DFT results

Ni [Fm-3m], ferromagnetic; DFT (PBEsol); near-Fermi-level density of states (DOS, window half-width ≈ 0.4 eV) 1.534 states/eV per atom; spin polarization P close to the Fermi level -64.44 %; largest single-site spin moment (m_max) 0.616 μB [lab value: Ni (Fm-3m): ordered moment = 0.62 μB (for Ni, neutron scattering)]